Sc2S3 in R-3c, no. 167 | hybrid DFT (HSE06) | calculated minimum direct band gap: 2.812 eV [observed: Sc2S3 (Fddd): band gap = 2.8 eV]
Cd5OS4 in I-4m2, no. 119, (100) slab, 8.1 Å film | DFT (r2SCAN) (remark: doubtful: the cells may differ in a second way, such as a distortion that only some of them made, so their differences needn't come from the stated change) | calculated minimum direct band gap: 1.599 eV
Ga4Se3Te3 in Cm, no. 8, (010) slab, 6.1 Å film | r2SCAN+rVV10 | calculated minimum direct band gap: 1.718 eV
InGaSe3 in C2/m, no. 12 | HSE06+D3(BJ) | calculated minimum direct band gap: 1.497 eV | reciprocal of the direction-averaged inverse hole effective mass: 0.761 m_e
AlSiP3 in Pnma, no. 62 | SOGGA (remark: doubtful: the gap is so narrow that the bands may be crossed or inverted) | calculated minimum direct band gap: 1.062 eV
Sr3P2 in P-3m1, no. 164 | hybrid DFT (HSE06) | calculated minimum direct band gap: 1.810 eV
TiBr2 in C2/m, no. 12, nanosheet, 4 layers | r2SCAN+rVV10+SOC | calculated minimum direct band gap: 0.336 eV
ScCuSe2, (110)-oriented film, about 11 Å thick (on the ordered crystal's own axes) | HSEsol | calculated minimum direct band gap: 2.045 eV
YTaN2O in Pnma, no. 62, (100) slab, 5.7 Å film | hybrid DFT (HSE06) | calculated minimum direct band gap: 3.180 eV [observed: bulk YTaN2O (alloy, Pnma): band gap = 2.1 eV (diffuse reflectance)]
Ca2Cu2PAs in P-6m2, no. 187 | hybrid DFT (HSE06) | calculated minimum direct band gap: 1.302 eV
MgCdS2 in Pmmn, no. 59, (010) slab, 15.9 Å film | DFT-PBEsol | calculated minimum direct band gap: 1.374 eV
HfMo2O8 in P-3m1, no. 164 | hybrid DFT (HSE06) | calculated minimum direct band gap: 4.808 eV | reciprocal of the direction-averaged inverse hole effective mass: 2.455 m_e